Computed values

Compound & Space group & System & Functional & Remark & Result & experimental value \\
\hline
tetragonal ordered Zr$_{0.25}$Ti$_{0.75}$O$_2$ & P$\bar{4}$m2 & at a pressure of 16 GPa & r²SCAN & - & mean electron mass 0.64 electron masses & - \\
tetragonal zirconium silver zinc carbide ZrAgZnC$_2$ & I$\bar{4}$m2 & at a pressure of 1.5 GPa & MACE-MPA-0 (machine-learned potential) & - & lowest optical phonon at the zone centre (negative if imaginary) 50.24 cm⁻¹ & - \\
tetragonal intermetallic YScPb & I4/mmm & lattice fixed to that of YScGe & PBE & without LO-TO splitting & top optical phonon 253 cm⁻¹ & - \\
AgCdN & P63/mmc & - & PBE+D3(BJ) & - & volume 15.5 Å³ per atom & - \\
monoclinic AgO & - & (001) plane strained biaxially by +1.6% & WC & doubtful & volume 13.1 Å³ per atom & unstrained AgO (P21/c): volume 13.33 Å³/atom (diffraction) \\
orthorhombic ordered Cs$_{0.5}$Li$_{0.5}$TaO$_3$ & Pmm2 & - & PBE & doubtful & mean electron mass 0.62 electron masses & - \\
Mg2Cd2Te3Se & C2 & -0.5% biaxial strain in the (001) plane & PBEsol & - & hole mass (harmonic mean over directions) 0.279 m_e; energy relative to the unstrained cell 0.292 meV/atom; mean in-plane stress, positive in tension -0.249 GPa & - \\
tetragonal copper zinc gallium sulfide CuZn$_2$GaS$_4$ & I$\bar{4}$2m & -1% [001] uniaxial strain & r²SCAN & - & lowest optical phonon at the zone centre (negative if imaginary) 86.98 cm⁻¹; mean electronic relative permittivity 6.289; long-wavelength refractive index (mean over directions) 2.508 & - \\
cubic intermetallic NbCo$_2$ & Fd$\bar{3}$m & - & r²SCAN & - & energy of formation 0.00 eV per atom & formation enthalpy -13.7 kcal/mol (298 K) \\
tetragonal gadolinium iridium carbide GdIr$_4$C$_4$ & P4$_2$/n & - & PBE+U & - & lattice constant a 7.446 Å; lattice constant c 4.171 Å & - \\
trigonal lanthanum yttrium oxide LaYO$_3$ & P$\bar{3}$m1 & shear strain of +2.25% between the [11$\bar{2}$0] and [1$\bar{1}$00] directions & PET-OMAD-S (machine-learned potential) & - & energy relative to the unstrained cell 1.030 meV/atom; shear stress 1.001 GPa & - \\
rhombohedral ordered GeHf$_{0.5}$Zr$_{0.5}$O$_3$ & R3m & - & PBE0 & doubtful: the step to a band edge, which was taken from another method's bands, may not hold here & calculated band gap 5.50 eV & - \\
GeSb$_2$SeTe$_3$ & - & ultrathin sheet & r²SCAN & - & calculated band gap 0.38 eV & - \\
orthorhombic B$_4$N$_3$As & Imm2 & - & PBE+D3(BJ) & - & density 3.059 g/cm³; mean distance to the nearest neighbour 1.533 Å; lattice constant a 2.718 Å; lattice constant b 13.25 Å; lattice constant c 4.830 Å; mean distance from the As site to its 3 nearest neighbours 1.776 Å & - \\
tetragonal ordered Ge$_{0.25}$Si$_{0.75}$ & P$\bar{4}$m2 & (001) plane strained biaxially by -3% & PBE & without LO-TO splitting & top optical phonon 494 cm⁻¹ & Ge0.25Si0.75 (diamond-type random alloy, Fd-3m): highest zone-centre phonon 502 cm⁻¹ (film, 300 K, Raman scattering) \\
GeSi4C5 & I-4m2 & +2.4% uniaxial strain along [110] & PET-OMat-S+D3(BJ) (machine-learned potential) & - & energy relative to the unstrained cell 6.180 meV/atom; uniaxial stress, positive in tension 7.845 GPa & - \\
zircon-type ZrSiO$_4$ & - & - & PBEsol & without LO-TO splitting & top optical phonon 999 cm⁻¹ & highest zone-centre phonon 1008 cm⁻¹ (zircon, tetragonal, Raman spectroscopy) \\
monoclinic ordered Sc$_{1.5}$Al$_{0.5}$BN$_3$ & Cm & - & PBEsol & - & calculated band gap 1.56 eV & - \\
tetragonal lanthanum gadolinium vanadium oxide LaGdV$_2$O$_8$ & I$\bar{4}$m2 & - & MACE-MPA-0 (machine-learned potential) & - & bulk modulus 114 GPa & - \\
RbMgHBr2 & Pmmm & - & PBEsol0 & - & calculated smallest direct gap 5.950 eV & - \\
hexagonal Ta₂MoCN₂ & P-6m2 & - & PET-OMat-S (machine-learned potential) & - & elastic constant C44 167.7 GPa; Poisson's ratio (Hill average) 0.261; longitudinal speed of sound in a polycrystal 6.741 km/s; transverse speed of sound in a polycrystal 3.833 km/s; elastic Debye temperature 573.0 K & - \\
hexagonal intermetallic Th$_5$Bi$_3$ & P6$_3$/mcm & - & r²SCAN+D3(BJ)+SOC & - & density of states within about 0.4 eV of the Fermi level 1.052 states/eV per atom & - \\
orthorhombic intermetallic BaMg$_{14}$Ga & Amm2 & (010) plane strained biaxially by +1% & LDA & - & lattice constant a 10.27 Å; lattice constant b 6.248 Å; lattice constant c 11.70 Å; density 2.421 g/cm³; mean distance to the nearest neighbour 3.031 Å; shortest distance from Mg to its first shell of neighbours 2.807 Å & - \\
rock-salt MgSe & - & -0.75% [110] uniaxial strain & HSE06@PBE & - & calculated band gap 2.63 eV & unstrained MgSe (zinc blende, F-43m): band gap 4.05 eV (300 K) \\